DFT results

* cubic Na3SbSe4 (#217), at 4.5 GPa: CHGNet 0.3.0 (machine-learned potential) cell volume per atom 21.2 Å³/atom; vs lab value: Na3SbSe4 (I-43m) at ambient pressure: volume = 26.38 Å³/atom (diffraction)
* Ti5Fe3 (#65): hybrid DFT (HSE06) electronic density of states near the Fermi level (within about 0.2 eV) 0.777 states/eV per atom
* BaSr3O8 (#69), -3% uniaxial strain along [001]: hybrid DFT (HSE06) cell volume per atom 15.7 Å³/atom
* Ag5Au3 (#123): SOGGA11 cell volume per atom 18.0 Å³/atom
* Zr4Ni4LiAg (P4/mbm): DFT (r2SCAN) density 7.177 g/cm3, average nearest-neighbor distance 2.650 angstrom, cell length a 7.181 angstrom, lattice parameter c 6.412 angstrom
* Ca2Al2Te5 (P-3m1): PBEsol+D3(BJ) enthalpy of formation -0.87 eV per atom
* InGa2AlP2N2 (#3), -1% uniaxial strain along [010]: DFT (r2SCAN) cell length a 5.110 angstrom, cell length b 4.993 angstrom, lattice parameter c 5.122 angstrom, density 4.718 g/cm3, average nearest-neighbor distance 2.102 angstrom, d_min(P–first shell) 2.292 angstrom
* In6AlSb7 (#160), -1% uniaxial strain along [0001]: DFT (r2SCAN) strain averaged over the two transverse directions 0.228 %